Computed values

## W2Mo5Co in Pmmm
EAM (force field) results
frequency of the lowest Γ-point optical mode (negative values denote imaginary frequencies): 93.15 cm^-1

## CrAu5 in C2/m
DFT (r2SCAN) results
V/N: 17.2 Å^3/atom

## CsKZn2P2 in P-3m1
PBEsol+D3 results
effective mass of electrons: 0.40 m₀

## Hf3Cr2C2N3 in R3m
MACE-MPA-0 (machine-learned potential) results
V/N: 10.6 Å^3/atom

## SnO2 in Pbca
TPSS results
calculated bandgap: 1.16 eV
lab value: SnO2 (tetragonal, P42/mnm): band gap = 3.6 eV

## Fe5Co2Pd in R3m
MACE-MPA-0 (machine-learned potential) results
elastic modulus C44: 63.01 GPa
Poisson's ratio ν_H in the Hill approximation: 0.323
v_L (polycrystal): 5.679 km/s
transverse elastic wave velocity in the polycrystal: 2.906 km/s
elastic Debye temperature θ_D: 420.1 K

## In4Hf2WO12 in P1
PET-MAD-S 1.6 (machine-learned potential) results
frequency of the lowest Γ-point optical mode (negative values denote imaginary frequencies): 101.2 cm^-1

## NbW4Cr5 in P4/mmm
PET-OMat-S (machine-learned potential) results
isotropic shear modulus μ (Hill approximation): 111.5 GPa
isotropic Young's modulus in the Voigt–Reuss–Hill (VRH) scheme: 291.8 GPa
elastic modulus C11: 454.2 GPa
elastic modulus C12: 156.1 GPa
elastic modulus C13: 152.9 GPa
elastic modulus C33: 445.3 GPa

## Na2ZnSiTe4 in I-4
vdW-DF-C09 results
calculated bandgap: 1.80 eV

## Cu3NbSe3Te in R3m
hybrid DFT (HSE06) results
calculated bandgap: 2.02 eV

## TaCo2Pd in Pmmn
DFT (r2SCAN) results
density of states within about 0.2 eV of the Fermi energy: 0.868 states/eV per atom
spin polarization ratio near the Fermi energy: -45.83 %
maximum site-projected spin moment: 1.327 μ_B

## ZnBe2S3 in Cc
DFT (r2SCAN) results
enthalpy of formation: -1.13 eV/atom

## Ba3Zn2Sn4 in C2/m, +2% biaxial strain parallel to (001)
DFT (r2SCAN) results
lattice parameter along the a axis: 13.38 Å
lattice constant b: 4.815 Å
lattice constant c: 9.516 Å
crystal density: 5.542 g/cm³
average distance from each atom to its closest neighbor: 2.981 Å
shortest Sn–neighbor distance in the first coordination shell: 2.657 Å

## LiAgSr2Te2F2 in P-4m2
PET-MAD-S 1.6 (machine-learned potential) results
isotropic shear modulus μ (Hill approximation): 23.80 GPa
isotropic Young's modulus in the Voigt–Reuss–Hill (VRH) scheme: 61.26 GPa
elastic modulus C11: 93.79 GPa
elastic modulus C12: 22.81 GPa
elastic modulus C13: 35.84 GPa
elastic modulus C33: 59.43 GPa

## Li2PbGeSe4 in I-42m
evGW@r2SCAN results
calculated bandgap: 2.08 eV

## C6H4F4Cl2N2 in P-1
HSE06+D3 results
effective mass of electrons: 4.47 m₀

## SrGe5Te6 in C2/m, at the lattice parameters of SrSn5Te6
hybrid DFT (HSE06) results
average distance from each atom to its closest neighbor: 2.862 Å
mean bond length between the Ge site and its 6 nearest neighbours: 3.199 Å

## HfZr2S3Te3 in Cm, +2.4% biaxial strain parallel to (001)
rev-vdW-DF2 results
density of states within about 0.2 eV of the Fermi energy: 0.178 states/eV per atom
strain-induced change in total energy: 9.085 meV atom⁻¹
mean in-plane normal stress in the tension-positive convention: 2.307 GPa

## In4GaSb5 in I-4
DFT (PBEsol) results
V/N: 33.3 Å^3/atom

## Rh3Co2 in Cmmm
DFT (PBEsol) results
enthalpy of formation: 0.09 eV/atom

## UIrSb in F-43m
DFT (r2SCAN) results
remark: doubtful
frequency of the lowest Γ-point optical mode (negative values denote imaginary frequencies): 64.11 cm^-1

## La2CdPtO6 in R-3, uniaxial strain ε = -1.2% along [1-100]
hybrid DFT (HSE06) results
calculated minimum direct band gap: 3.453 eV
strain-induced change in total energy: 0.867 meV atom⁻¹
uniaxial normal stress (compression negative): -1.583 GPa

## Y2P in P4/nmm
DFT (LDA) results
enthalpy of formation: -1.04 eV/atom

## Ag2InGaTe4 in I-42m
PET-OMAD-S (machine-learned potential) results
enthalpy of formation: -0.20 eV/atom

## BaSrTi2O6 in Pmm2
DFT (r2SCAN) results
calculated minimum direct band gap: 2.670 eV
lab value: BaSrTi2O6 (alloy, Pm-3m): smallest direct gap = 3.96 eV (film, optical transmittance)

## K2AuCuSe2 in C2/m, at the lattice parameters of Rb2AuCuSe2
DFT (LDA) results
calculated bandgap: 1.33 eV

## NbCdI4 in C2/m
rev-vdW-DF2 results
remark: doubtful: the cells may be in different spin or electronic states, so their differences needn't come from the stated change
V/N: 33.7 Å^3/atom

## Ti2N2S in Cmc21, +2% uniaxial strain along [001], other dimensions held
DFT (r2SCAN) results
remark: without LO-TO splitting
maximum zone-center phonon frequency (no LO-TO splitting): 782 cm^-1

## Nb in Im-3m
HISS results
calculated bandgap: 0.00 eV
lab value: band gap = 0 eV (a metal, no gap)

## MgZr3C in Pm-3m
MACE-MPA-0 (machine-learned potential) results
v_L (polycrystal): 5.944 km/s
transverse elastic wave velocity in the polycrystal: 3.255 km/s
elastic Debye temperature θ_D: 402.4 K

## HfFeH in Pmma
DFT (PBEsol) results
V/N: 10.8 Å^3/atom

## LiVPO5 in C2/m
revTPSS results
remark: doubtful: it includes the strain energy of another functional's geometry
E − E(Pnma): 67.01 meV atom⁻¹